DFT results

Calculations on MnCo2 (space group P-3m1, no. 164) with DFT-r2SCAN yield a largest site-resolved magnetic moment of 3.29 μ_B, a Js of 2.32 T, an absolute DOS spin polarization at EF of 37 % and an energy advantage of parallel spin alignment over the best alternative arrangement of 178 meV per magnetic atom. With DFT-r2SCAN, we obtain for Mg4NiSiH4 (space group P-42m, no. 111) a net magnetization of 0.00 μB/atom. Calculations on PaN (space group Fm-3m) with DFT-r2SCAN yield a ρ of 13.46 g/cm³, an energy above the lowest-energy combination of other phases of -160 meV atom⁻¹, an E_coh of 7.37 eV per atom and a DOS(EF) of 0.55 per eV per atom. Calculations on SrCaPb (space group P-62m, no. 189) (non-spin-polarized) with DFT-r2SCAN yield a mean atomic volume of 35.9 Å^3/atom. When SrCaPb (Pnma) is measured, the volume is 35.84 Å³/atom (diffraction). Calculations on KCdBr3 (space group Pnma, no. 62) with HSEsol yield a calculated minimum direct band gap of 4.12 eV, a ρ of 4.42 g/cm³ and an energy above the lowest-energy combination of other phases of -9 meV atom⁻¹. With DD-r2SCANH, we obtain for BeCO3 (space group Cc, no. 9) an excess of the smallest direct bandgap over the fundamental bandgap at the DD-r2SCANH level of 0.22 eV. Calculations on K2B2S3O13 (space group C2, no. 5) with DFT-HSE06 yield a calculated minimum direct band gap of 8.09 eV. Calculations on Hf3Al2 (space group P42/mnm, no. 136) with DFT-r2SCAN yield a ρ of 10.00 g/cm³, an energy above the lowest-energy combination of other phases of 37 meV atom⁻¹, an E_coh of 5.63 eV per atom and a DOS(EF) of 0.91 per eV per atom. Measurements on it find a density of 9.941 g/cm³ (X-ray). Calculations on VCl3 (space group C2/c, no. 15) with r2SCAN+U yield a formation energy from the elements of -1.46 eV per atom. Measurements on VCl3 (R-3) find a formation enthalpy of -137 kcal/mol (298 K). Calculations on rhombohedral Sb2Te3 (space group R-3m) with vdW-DF3-opt2 yield a formation energy from the elements of -0.12 eV per atom. Measurements on Sb2Te3 (R-3m) find a formation enthalpy of -59.05 kJ/mol (powder, 298 K, EMF with glycerol electrolyte). Calculations on Rb2AgTaTe4 (space group Fddd) with r2SCAN+rVV10 yield a net magnetization of 0.00 μB/atom. Calculations on CaNb2N4 (space group P2/c, no. 13) with r2SCAN+rVV10 yield a formation energy from the elements of -1.26 eV per atom.